Task: estimate the mBJ result for triclinic C5H5N3O [P-1].
Answer: computed minimum direct band gap 3.774 eV

When Sr2CrSbO6 (P-1) is measured, the ordered moment is 2.368 μB (for Cr, 2 K, neutron powder diffraction).
Task: estimate the r2SCAN result for monoclinic Sr2CrSbO6 [C2/m] (↑↑↓).
Answer: largest local magnetic moment (spin contribution) 2.802 Bohr magnetons and ΔE relative to the FM-initialised state 1.377 meV per Cr atom

Task: estimate the PBEsol result for tetragonal Ag5HCl4 [I4/mmm].
Answer: lowest q = 0 optical phonon frequency ν_opt (minus sign if imaginary) -420.7 cm⁻¹

Task: estimate the PBEsol result for tetragonal VCo5Cu2 [I4/mmm] (remark: doubtful).
Answer: E_f 0.03 eV atom⁻¹